First-principles data

compound  space group  system  expt.  functional  remark  result
Zn8CdMgTe10  P1  -  -  Hartree-Fock  -  calculated largest energy gap near the Fermi level 8.220 eV; calculated energy separation between the highest filled and lowest empty states 8.220 eV
In7P4As3  P1  Sb on the P site (site 4 of 4), 1 of 8 replaced  -  DD-RSH-CAM  -  calculated largest energy gap near the Fermi level 0.721 eV; calculated energy separation between the highest filled and lowest empty states 0.721 eV
ZnTe  R-3m  -  ZnTe (F-43m): band gap 2.3 eV (bulk)  r2SCAN+rVV10  -  calculated largest energy gap near the Fermi level 1.250 eV; calculated energy separation between the highest filled and lowest empty states 1.250 eV
PtZrSe4  C2/m  -  -  PBEsol0  -  calculated largest energy gap near the Fermi level 1.565 eV; calculated energy separation between the highest filled and lowest empty states 1.565 eV
Al2Ga2ZnMgO8  Imm2  neutral H in an interstitial position, supercell of 28 atoms  -  GW (G₀W₀@r2SCAN)  -  calculated largest energy gap near the Fermi level 3.257 eV; calculated energy separation between the highest filled and lowest empty states 3.257 eV
rhombohedral Bi2Se3  R-3m  Co substituting for Bi, 1 in 14  undoped Bi2Se3 (tetradymite, R-3m): band gap 0.27 eV (298 K)  HISS  -  calculated largest energy gap near the Fermi level 1.281 eV; calculated energy separation between the highest filled and lowest empty states 1.281 eV
silver thioarsenate (Ag3AsS4)  Pmn21  Na on the Ag site (site 2 of 2), 1 of 12 replaced  -  HISS  -  calculated largest energy gap near the Fermi level 2.363 eV; calculated energy separation between the highest filled and lowest empty states 2.363 eV
Cu2BaO2  I41/amd  Cs on the Ba site, 1 of 6 replaced  -  r²SCAN  -  calculated largest energy gap near the Fermi level 1.721 eV; calculated energy separation between the highest filled and lowest empty states 0.000 eV
AgNCO  P21/m  -  -  DD-PBE0  -  calculated largest energy gap near the Fermi level 5.529 eV; calculated energy separation between the highest filled and lowest empty states 5.529 eV
Sc2HfSiO7  Cm  Se substituting for O (site 3 of 5), 3.57% Se  -  GGA-PBEsol  doubtful: the cell isn't fully relaxed  calculated largest energy gap near the Fermi level 3.473 eV; calculated energy separation between the highest filled and lowest empty states 3.473 eV
pyrochlore-type lanthanum zirconate  -  Ti on the La site, 1 of 8 replaced  -  r²SCAN  doubtful  calculated largest energy gap near the Fermi level 3.075 eV
BaYCuSe3  Cmcm  Ca substituting for Ba, 1 in 6  -  DSH  -  calculated largest energy gap near the Fermi level 2.488 eV; calculated energy separation between the highest filled and lowest empty states 2.488 eV
tetradymite-type Bi2Te2Se  R-3m  -  band gap 0.3 eV (kawazulite, rhombohedral tetradymite-type, single crystal, 295 K, infrared reflectance with Kramers-Kronig analysis)  ωB97X  -  calculated largest energy gap near the Fermi level 4.651 eV; calculated energy separation between the highest filled and lowest empty states 4.651 eV
Mg3Cd3S2Se4  Cm  -  -  HSE06  -  calculated largest energy gap near the Fermi level 2.607 eV; calculated energy separation between the highest filled and lowest empty states 2.607 eV
Zn2GeSiN4  I-4  Bi on the Ge site, 1 of 4 replaced  -  DD-RSH-CAM  doubtful: the run may have ended in a false, metastable or unconverged electronic or spin state  calculated largest energy gap near the Fermi level 1.754 eV; calculated energy separation between the highest filled and lowest empty states 0.000 eV; total spin magnetic moment of the cell 0.500 Bohr magnetons; highest spin magnetic moment among all atomic sites 0.097 Bohr magnetons
calcium silicon nitride (CaSiN2)  Pna21  -  CaSiN2 (Pbca): optical gap 4.5 eV (at an unstated temperature, by diffuse reflectance)  HSE06  -  calculated largest energy gap near the Fermi level 4.811 eV; calculated energy separation between the highest filled and lowest empty states 4.811 eV
indium vanadate-V  -  Al on the vanadium site, 1 of 4 replaced  -  HISS  doubtful  calculated largest energy gap near the Fermi level 3.010 eV
magnesium telluride (MgTe)  F-43m  Zr on the Mg site, 1 of 16 replaced  undoped MgTe (F-43m): band gap 3.5 eV (quoted in the Experimental column of Table 1)  HSE06  -  calculated largest energy gap near the Fermi level 2.062 eV; calculated energy separation between the highest filled and lowest empty states 1.220 eV; total spin magnetic moment of the cell 2 Bohr magnetons; highest spin magnetic moment among all atomic sites 1.326 Bohr magnetons
Zr3Y2La2O12  R-3  -  -  HSE06  -  calculated largest energy gap near the Fermi level 5.787 eV; calculated energy separation between the highest filled and lowest empty states 5.787 eV
ilmenite-type magnesium titanate  -  Hf on the Ti site, doped with 7.14% hafnium  undoped MgTiO3 (geikielite, R-3): band gap 3.7 eV  HSE06  -  calculated largest energy gap near the Fermi level 5.354 eV; calculated energy separation between the highest filled and lowest empty states 5.354 eV
In2BaS2Se2  Cccm  N on the S site, 1 of 8 replaced  -  r²SCAN  -  calculated largest energy gap near the Fermi level 1.176 eV; calculated energy separation between the highest filled and lowest empty states 1.176 eV
HgCd6Se3Te4  Imm2  -  -  HSE06  -  calculated largest energy gap near the Fermi level 1.043 eV; calculated energy separation between the highest filled and lowest empty states 1.043 eV
3R-CuYO2  -  -  CuYO2 (phase not stated): optical gap 3.5 eV  HSE06  -  calculated largest energy gap near the Fermi level 4.154 eV; calculated energy separation between the highest filled and lowest empty states 4.154 eV
magnesium dititanate (MgTi2O5)  C2/c  Sc on the Ti site, 1 of 12 replaced  undoped MgTi2O5 (Cmcm): band gap 3.6 eV (298 K)  r²SCAN  -  calculated largest energy gap near the Fermi level 2.583 eV; calculated energy separation between the highest filled and lowest empty states 0.473 eV